Calculated properties

Crystal	Symmetry	System	Method	Remark	Result	experimental value
Rh₇Sn	Fm-3m	-	PET-MAD-S 1.6 (machine-learned potential)	-	Voigt–Reuss–Hill shear modulus 113.9 GPa; polycrystalline Young's modulus (Hill) 292.9 GPa; stiffness matrix element C11 331.9 GPa; stiffness matrix element C12 175.8 GPa; stiffness matrix element C44 146.8 GPa; VRH Poisson's ratio 0.286	-
PdCu₃	Pmm2	-	DFT (r2SCAN)	-	enthalpy of formation -0.06 eV/atom	-
ordered Cd₀.₈Zn₀.₂Se	I-4m2	-	Stillinger-Weber (force field)	-	compression modulus 56 GPa	-
Cs2NaAuO	P4/mmm	-	SevenNet-l3i5+D3(BJ) (machine-learned potential)	without LO-TO splitting	maximum zone-center phonon frequency (no LO-TO splitting) 422 cm^-1	-
La₂PdAgGe₂	P-6m2	-	MACE-MPA-0 (machine-learned potential)	-	Voigt–Reuss–Hill shear modulus 25.94 GPa; polycrystalline Young's modulus (Hill) 68.67 GPa; stiffness matrix element C11 127.3 GPa; stiffness matrix element C12 67.85 GPa; stiffness matrix element C13 45.56 GPa; stiffness matrix element C33 63.68 GPa	-
Tl3H2F	I4/mmm	-	DFT (r2SCAN)	doubtful	lattice parameter c 19.52 angstrom	-
TaSi₂	P4/nmm	-	PET-OMAD-S (machine-learned potential)	-	V/N 15.2 Å^3/atom	TaSi2 (P6422): volume 14.47 Å³/atom (diffraction)
ordered Sn₀.₃₇₅Ge₀.₆₂₅	P-43m	-	MS1	-	V/N 27.3 Å^3/atom	-
Ga₆SbAs₅	Cm	-	PET-MAD-S 1.6 (machine-learned potential)	-	lowest optical-branch frequency at the BZ center (negative for an imaginary mode) 47.91 cm^-1	-
Al₃Rh₃NiPd₂Zn₃	Imm2	-	MACE-MPA-0 (machine-learned potential)	-	V/N 13.7 Å^3/atom	-
ZrTi₂Se₆	P-3m1	uniaxial strain ε = -2.4% along [1-100]	rVV10	-	calculated bandgap 0.00 eV	-
BeMg₃SeTe₃	P3m1	-	PET-MAD-S 1.6 (machine-learned potential)	-	stiffness matrix element C44 13.50 GPa; VRH Poisson's ratio 0.320; polycrystalline P-wave velocity 4.045 km s⁻¹; transverse acoustic velocity vT in polycrystalline form 2.082 km s⁻¹; Debye temperature ΘD from the average sound velocity 226.0 K	-
In2AlGa2P4As	Cm	-	DFT (LDA)	-	electron effective mass 0.09 m_e	-
ordered In₀.₆Ga₀.₄N	R3m	-	DFT (PBEsol)	-	Voigt–Reuss–Hill shear modulus 64.35 GPa; polycrystalline Young's modulus (Hill) 168.8 GPa; stiffness matrix element C11 248.0 GPa; stiffness matrix element C12 100.0 GPa; stiffness matrix element C13 87.58 GPa; stiffness matrix element C33 301.5 GPa	-
Ru2GaAl	P4/mmm	-	DFT (r2SCAN)	-	D(E) averaged from about 0.2 eV below to about 0.2 eV above EF 0.785 states/eV per atom; mean Fermi speed 4.719 10⁵ m/s; Voigt–Reuss–Hill shear modulus 112.1 GPa; polycrystalline Young's modulus (Hill) 288.5 GPa; stiffness matrix element C11 342.5 GPa; stiffness matrix element C12 167.0 GPa	-
BaIr₂Sb₂	I4/mmm	-	PET-OMat-S (machine-learned potential)	-	compression modulus 59 GPa	-
Sr₄GeTeI₂	P2/m	uniaxial strain ε = +3% along [100]	DFT (r2SCAN)	-	unit-cell edge length a 8.553 angstrom; cell length b 4.716 angstrom; lattice parameter c 8.345 angstrom; density ρ 4.226 g cm⁻³; mean nearest-neighbor separation 3.233 angstrom; shortest I–neighbor distance in the first coordination shell 3.505 angstrom	-
LiHfIrSi	F-43m	-	HLE17	doubtful	hole eff. mass (directional harmonic avg.) 0.787 m_e	-
Ba3SrPt4Ni4	Pmm2	-	DFT (r2SCAN)	-	calculated bandgap 0.00 eV	-
Ir₂CoNiGe₈	I4/mmm	-	DFT (LDA)	doubtful: it includes the strain energy of another functional's geometry	enthalpy of mixing ΔH_mix from the P4/mmm end members IrCoGe₄ and IrNiGe₄ -5.317 meV/atom	-
LiFeZrSnO6	R3	-	DFT (PBEsol)	not the ground state	transverse acoustic velocity vT in polycrystalline form 3.265 km s⁻¹; Debye temperature ΘD from the average sound velocity 485.6 K	-
ordered Ta₀.₅Nb₀.₅Cr₂	I-4m2	-	hybrid DFT (HSE06)	-	V/N 13.5 Å^3/atom	-
CdSnS2	C2/m	+2.4% biaxial strain in the (001) plane, other dimensions held	hybrid DFT (HSE06)	-	calculated minimum vertical band gap 1.182 eV	-
Pb4HgSe3Te2	R3m	-	GFN1-xTB (tight binding)	-	stiffness matrix element C44 80.39 GPa; VRH Poisson's ratio 0.303; polycrystalline P-wave velocity 3.892 km s⁻¹; transverse acoustic velocity vT in polycrystalline form 2.068 km s⁻¹; Debye temperature ΘD from the average sound velocity 229.4 K	-